Calculated properties

formula, space group, case, measured, theory, remark, result
Gd(SH)S, R3̄m, -, -, r2SCAN+rVV10, -, formation energy -1.46 eV per atom
pyrochlore Tm₂V₂O₇, -, -, -, r2SCAN meta-GGA, -, density 7.56 g/cm³; energy above competing phases 43 meV/atom; states at Fermi level 0.06 per eV per atom
NaCaLuF₆, Imm2, -, -, HSE06 hybrid DFT, -, calculated band gap 9.03 eV
Ag2ICl4, C2/m, -, -, r2SCAN+D4, -, formation energy -0.47 eV per atom
La₂Pt₃Ge (111) surface, Pmm2, -, -, the study of adsorption in BEEF-vdW (on RPBE's structures), -, spread of the adsorption energy of H over BEEF-vdW's ensemble 0.11 eV
cubic mercury difluoride, -, -, cohesive energy 2.25 eV per atom (heats of formation), r2SCAN+rVV10, -, density 9.40 g/cm³; energy above competing phases 7 meV/atom; cohesive energy 2.46 eV/atom
BaCu₂Te₂ (210) surface, Pnma, -, -, r2SCAN meta-GGA, -, ionization energy 4.15 eV
thorium nitride iodide, P4/nmm, -, -, HSE06 hybrid DFT, -, calculated least direct gap 3.73 eV
CuHg2InS4, Pmn21, -, -, r2SCAN+rVV10, -, shear modulus 19 GPa; Young's modulus 51 GPa
MnCo₂, P3̄m1, "double counting: fixed, kelvin: 600", -, r2SCAN+DMFT at 600 K with a fixed double counting, -, "magnetic ions' share of the states at the poorer edge of the gap by DMFT, taken as 0 if there is no gap or a wide band sets it 0.00 %"
Ca3EuO4, P4/mmm, (110) surface, -, r2SCAN+rVV10, -, work function 2.39 eV
Ta₂NiAs, P2₁/m, -, -, r2SCAN meta-GGA, -, density 13.59 g/cm³; cohesive energy 6.28 eV/atom; states at Fermi level 0.47 per eV per atom
stannite Cu₂ZnSiTe₄ (001) surface, I4̄2m, -, -, r2SCAN meta-GGA, may be polar, surface energy 0.91 J/m²
ZnIn₂SnO₆, R3, -, -, r2SCAN meta-GGA, -, density 7.02 g/cm³; energy above competing phases 40 meV/atom; cohesive energy 4.40 eV/atom
NaPaO₃ (100) surface, Pm3̄m, -, -, r2SCAN+rVV10, -, surface energy 0.89 J/m²
MgB₉N, R3̄m, interstitial Co (Coᵢ), -, r2SCAN meta-GGA, -, binding energy of one added Co atom -3.67 eV; volume that one added Co atom takes up 7.5 Å³; change of the cell's net moment with one Co atom added 1 μB
In3GaBi4, P-43m, (100) surface, -, r2SCAN+rVV10, -, work function 4.23 eV
NaNb2O4, Pbcm, (010) surface, -, the study of adsorption in BEEF-vdW (on RPBE's structures), -, spread of the adsorption energy of CO over BEEF-vdW's ensemble 0.21 eV
Co10GaB3, Fm-3m, interstitial F, -, r2SCAN meta-GGA, with a doubt in its output, binding energy of one added F atom 1.23 eV
trimanganese bis(orthophosphate), P2₁/c, -, volume 12.00 Å³/atom (diffraction), r2SCAN+U, -, volume 12.1 Å³ per atom
ditantalum boride, P3̄m1, NSP calculation, Ta2B (I4/mcm): volume 13.56 Å³/atom (diffraction), r2SCAN meta-GGA, -, volume 14.5 Å³ per atom
SbPS4, P-1, (013) surface, -, r2SCAN+rVV10, -, surface energy 0.13 J/m²
Y₃SnN₂ (101̄0) surface, P6₃/mmc, -, -, r2SCAN meta-GGA, -, surface energy 1.11 J/m²
Lu₈TiGe₃O₂₀, P1, NSP calculation, -, r2SCAN meta-GGA, -, volume 13.5 Å³ per atom